DFT results

We ran PBEsol on K2Li2Se4Zr (No. 12) and found that its softest optical mode frequency at q = 0 (negative if unstable) is 61.07 cm⁻¹.
We ran PBEsol on CsRbSeZn (No. 216) and found that its volume is 35.0 Å³ per atom.
We ran r2SCAN on GeI6TlY (No. 149) and found that its electron effective mass is 0.80 m₀.
When Hf3SSe5 (P3m1) is calculated with TM, the harmonic average of the effective mass of holes over crystal directions is 0.277 m₀.
When unstrained KF (Fm-3m) is measured, a = 5.34 Å (298 K). When unstrained KF (carobbiite, Fm-3m) is measured, the density is 2.524 g/cm³ (calculated from X-ray cell). We ran HSE06 on rock-salt potassium fluoride ((111)-plane biaxial strain: +0.8%) and found that its a-axis lattice constant is 5.393 Å, its ρ_calc is 2.461 g/cm3, its average nearest-neighbor distance is 2.696 Å, its shortest F–neighbor distance in the first coordination shell is 2.696 Å, its longest center-to-vertex distance in the F coordination polyhedron is 2.696 Å and its out-of-plane strain ε⊥ for the (111) orientation is -0.753 %.
We ran r2SCAN0+SOC on Cd4MgSe5TeZn (No. 8) ((001)-plane biaxial strain: -3%) and found that its volume is 27.3 Å³ per atom.
When In4O8Sn (No. 12) is calculated with r2SCAN (remark: doubtful: two programs disagree under PBEsol), the a-axis lattice constant is 13.21 Å.
When Ti3HfIn2 (P4/mmm) is calculated with PBEsol, the volume is 18.8 Å³ per atom.